DFT results

Task: estimate the HISS result for Sn$_2$TeSe (No. 123).
Answer: calculated band gap 0.0 eV

Task: estimate the HSE06+D3(BJ) result for InSbSSe$_2$ (No. 156).
Answer: calculated band gap 0.9 eV

Task: estimate the r²SCAN result for AuCuSn2 (R-3).
Answer: calculated band gap 0.0 eV

Q: What does HISS give for the (0001) surface plane of Hg (No. 194) (13.3 Å slab)?
A: The calculated band gap is 0.0 eV.
When bulk Hg (solid) is measured, the band gap is 0 eV (a metal, no gap).

Task: estimate the PBEsol+DMFT result for MnFe2CoNi2 (P4/mmm).
Answer: calculated band gap 0.0 eV

Task: estimate the HISS result for the (110) surface of LaTa2Fe3 (P4/mmm) (4.3 Å film).
Answer: calculated band gap 0.0 eV

Task: estimate the HSE result for MgCdS2 (Cm).
Answer: calculated band gap 3.2 eV

Task: estimate the HSE12s result for GdAlO$_3$ perovskite.
Answer: calculated band gap 7.0 eV
In the lab, it shows an optical gap of 7.08 eV (host exciton energy).